First-principles data

Measurements on CoO (Fm-3m) find a volume of 9.71 Å³/atom (diffraction). According to r²SCAN+U+rVV10, wurtzite CoO in P63mc, hexagonal has a volume of 12 Å³/atom.

At the r²SCAN+rVV10 level, MgSiO2(CO3) in P1, triclinic shows a volume of 11 Å³/atom.

At the r2SCAN level, Sr2Ge2Si in Fmmm, orthorhombic shows a volume of 27 Å³/atom.

At the r2SCAN level, Fe9Sn in I4/m, tetragonal shows a volume of 13 Å³/atom.